Calculated properties

zirconium titanium nitride Zr2TiN3 (P-3m1, trigonal), (10-10) face, 10.9 Å film / DFT (LDA) / work function Φ: 3.82 eV
Zr2Si (I4/mcm), (101) surface, 10.3 Å film / RPBE / work function Φ: 2.77 eV
nickel monogermanide (NiGe), (100)-oriented film, about 8 Å thick / DFT-PBE / work function Φ: 4.60 eV
NiFe intermetallic (P-6m2, hexagonal), (11-20) face, 7.4 Å film / r2SCAN+rVV10 / work function Φ: 4.23 eV
face-centered cubic palladium (111), 8.9 Å film / DFT-PBEsol / work function Φ: 5.44 eV [measured: work function = 5.67 eV ((111) face, from a review of measurements)]
TiHfGeSi3 (100) (C2, monoclinic), 4.3 Å film / DFT-PBE / work function Φ: 4.22 eV
SnGeTe2 (P4/mmm), (110) surface, 9.2 Å film / DFT-r2SCAN (remark: doubtful) / work function Φ: 3.99 eV
gold monosulfide (AuS), (10-10)-oriented film, about 10 Å thick, with O for the outermost S / DFT-PBEsol / work function Φ: 5.78 eV
MoNaSO (11-20) (R3m, rhombohedral), 7.6 Å film / DFT-PBEsol / work function Φ: 2.73 eV
molybdenum nickel silicide MoNiSi (F-43m, cubic), (110) face, 4.0 Å film / DFT-PBE / work function Φ: 4.59 eV
MgI2, Li substituting for Mg in a sheet, 1 in 12 / AM05 / work function Φ: 6.36 eV
Co2Al5 intermetallic (C2/m, monoclinic), (100) face, 8.4 Å film / WC / work function Φ: 4.19 eV